LDA run on cubic BaCl2 [Fm-3m] (remark: without LO-TO splitting) finished: highest optical phonon frequency at Γ = 175 cm^-1
HSEsol run on GaInN2 [P3m1] finished: computed band gap = 1.4 eV [experimental value: In0.5Ga0.5N (alloy, wurtzite, P63mc): band gap 1.75 eV (film, 295 K, optical absorption)]
PET-OMAD-S (machine-learned potential) run on cubic ZrTi3N4 [Pm-3m, cubic] finished: speed of sound (shear waves, polycrystal) = 4.952 km/s, ΘD (elastic) = 759.6 K
PBEsol run on trigonal YAlN2 [P3m1, trigonal], biaxial ε∥ = -2%, (0001) plane finished: hole effective mass mh* harmonically averaged over directions = 1.188 m_e, Voigt–Reuss–Hill shear modulus = 37.13 GPa, VRH-averaged elastic modulus E = 102.8 GPa, elastic modulus C11 = 217.1 GPa, elastic modulus C12 = 96.00 GPa